Within GGA-PBEsol, TiZrSiGe (Pm) is found to have a density of electronic states g(E) within roughly 0.2 eV on either side of the Fermi level of 0.276 states/eV per atom. Mg2Zn3Te5 (Imm2) was studied in GGA-PBEsol, where its lattice parameter a equals 4.369 Å, its lattice constant b equals 21.92 Å, its cell length c equals 6.249 Å, its density ρ equals 4.898 g/cm3 and its average nearest-neighbor distance ⟨d_NN⟩ equals 2.658 Å. cooperite (PtS) ((001) in-plane biaxial strain of +2%, no out-of-plane cell relaxation) was studied in GGA-PBEsol (remark: without LO-TO splitting), where its maximum zone-center phonon frequency (no LO-TO splitting) equals 452 cm-1. TaZr5C4Si2 (P-3m1) was studied in PET-OMat-S (machine-learned potential), where its bulk modulus B equals 171 GPa. rutile HfO2 (P42/mnm) (+3.6% biaxial strain in the (001) plane) was studied in HSE06@PBE, where its theoretical lowest direct bandgap equals 5.547 eV. Experiment gives unstrained HfO2 (phase not stated) a smallest direct gap of 5.9 eV. B2 WTa was studied in GGA-PBEsol, where its density ρ equals 18.33 g/cm3, its average nearest-neighbor distance ⟨d_NN⟩ equals 2.779 Å, its lattice parameter a equals 3.209 Å and its minimum pair distance r_min around W sites equals 2.779 Å. Within GGA-PBEsol, NiFeB2 (Amm2) ((001) biaxial strain, ε = +1%) is found to have a density of electronic states g(E) within roughly 0.2 eV on either side of the Fermi level of 0.461 states/eV per atom, an average Fermi velocity of 2.969 10⁵ m/s, a near-E_F spin polarization of 5.91 %, a maximum site-projected spin moment of 0.970 Bohr magnetons, an E(ε) − E(0) of 2.416 meV per atom and a mean in-plane stress (negative in compression) of 4.952 GPa. Ni6PtCo3Fe2 (Pm) ((010) biaxial strain, ε = +1%) was studied in GGA-PBEsol, where its average volume per atom equals 11.0 Å3/atom. Within r2SCAN+D3(BJ)-ATM, MoWS2Se2 (P-6m2) (under uniaxial strain of +1.5% in the [1-100] direction) is found to have a CBM effective mass of 0.41 m_0. Within GGA-PBEsol, SrTiO3 (P4/mbm) (-1.6% biaxial strain in the (110) plane) is found to have a theoretical lowest direct bandgap of 1.979 eV. When unstrained SrTiO3 (perovskite, Pm-3m) is measured, the smallest direct gap is 3.75 eV (ellipsometry). HfNb5N6 (P-31m) was studied in MACE-MPA-0 (machine-learned potential) (remark: without LO-TO splitting), where its maximum zone-center phonon frequency (no LO-TO splitting) equals 518 cm-1. Within LDA, NaSb2NbO6 (P4mm) (remark: doubtful: the gap is so narrow that the bands may be inverted) is found to have a directionally averaged hole effective mass (harmonic mean) of 0.985 m_0. 1H-AlCaSi ((0001) biaxial strain, ε = +1.5%) was studied in GGA-PBE, where its lowest q = 0 optical phonon frequency ν_opt (minus sign if imaginary) equals 109.4 cm-1. Within MACE-MPA-0 (machine-learned potential), wurtzite InSb (P63mc) (+0.5% biaxial strain in the (11-20) plane) is found to have an E(ε) − E(0) of 0.384 meV per atom and a mean in-plane stress (negative in compression) of 0.342 GPa. Within PET-MAD-S 1.6 (machine-learned potential), In2GaAsSb2 (Pm) (remark: without LO-TO splitting) is found to have a maximum zone-center phonon frequency (no LO-TO splitting) of 219 cm-1. Within PBE0@PBE, ordered In0.5Ga0.5N (Cm) ([100]–[010] shear strain: +5.4%) is found to have a theoretical lowest direct bandgap of 1.995 eV. Experimentally, In0.5Ga0.5N (alloy, wurtzite, P63mc) has a band gap of 1.75 eV (film, 295 K, optical absorption). Al3InP4 (P-43m) (on the lattice of Al3InAs4) was studied in r2SCAN+D3(BJ), where its theoretical lowest direct bandgap equals 2.145 eV. Within GGA-PBEsol, Sn3Ag5Au4 (P3m1) ((0001) biaxial strain, ε = +2.4%) is found to have a density of electronic states g(E) within roughly 0.4 eV on either side of the Fermi level of 0.242 states/eV per atom and a mean in-plane stress (negative in compression) of 3.750 GPa. Within GGA-PBEsol, Ca3MnReSe7 (I4mm) is found to have an average volume per atom of 23.9 Å3/atom. Within PW91, MoB2 (P63/mmc) is found to have a heat of formation of -0.43 eV atom⁻¹. Measurements on MoB2 (hexagonal, P6/mmm) find a formation enthalpy of -96.3 kJ/mol (298 K). Mn2Na2PAs (P4mm) (NM calculation) was studied in GGA-PBEsol, where its lattice parameter a equals 3.744 Å, its cell length c equals 7.095 Å, its density ρ equals 4.371 g/cm3 and its average nearest-neighbor distance ⟨d_NN⟩ equals 2.482 Å. Within LDA, Al2Ta3Ti3C4 (P3m1) (remark: doubtful: it includes the strain energy of another functional's geometry) is found to have a heat of formation of -0.75 eV atom⁻¹. Within LDA+SOC, Ge2N2O (Cmc21) (under uniaxial strain of -1.5% in the [001] direction) is found to have a directionally averaged hole effective mass (harmonic mean) of 2.025 m_0. Al3As2Sb (Cm) was studied in PET-OMAD-S (machine-learned potential), where its average volume per atom equals 24.9 Å3/atom. SnHf2SiO8 (Cmm2) was studied in r²SCAN, where its lattice parameter a equals 6.547 Å, its lattice constant b equals 6.589 Å, its cell length c equals 6.171 Å, its density ρ equals 7.882 g/cm3 and its average nearest-neighbor distance ⟨d_NN⟩ equals 1.912 Å. Within GGA-PBE, ordered NiGe0.5Si0.5 (P21/c) is found to have a density of electronic states g(E) within roughly 0.4 eV on either side of the Fermi level of 0.329 states/eV per atom. Within GGA-PBE, Al5Cu3 (Pm) is found to have a density of electronic states g(E) within roughly 0.2 eV on either side of the Fermi level of 0.300 states/eV per atom. NbW (Cmmm) was studied in LDA, where its bulk modulus B equals 270 GPa. Ge3Si5 (Cmm2) (at 6 GPa) was studied in CHGNet 0.3.0 (machine-learned potential), where its lowest q = 0 optical phonon frequency ν_opt (minus sign if imaginary) equals 57.73 cm-1. Within PET-OMat-S (machine-learned potential), Fe2Cu2AsSb (P4mm) is found to have an average volume per atom of 14.9 Å3/atom. ZrS2 (P42/nmc) was studied in RPBE (remark: doubtful: it includes the strain energy of another functional's geometry), where its energy per atom referenced to the Fm-3m structure equals -60.88 meV per atom. BiSbTe2 (P3m1) was studied in PBE+D3(BJ), where its lattice parameter a equals 4.360 Å, its cell length c equals 23.59 Å, its density ρ equals 7.519 g/cm3, its average nearest-neighbor distance ⟨d_NN⟩ equals 3.060 Å, its minimum first-shell distance around Te equals 3.013 Å and its first-shell Te bond distance (max.) equals 3.393 Å.